DFT results

According to GFN1-xTB (tight binding), fcc Ir ((111) biaxial strain, ε = -0.8%) has a cell volume per atom of 15 A^3/atom. In experiments on unstrained Ir (Fm-3m), the volume is 14.15 Å³/atom (diffraction).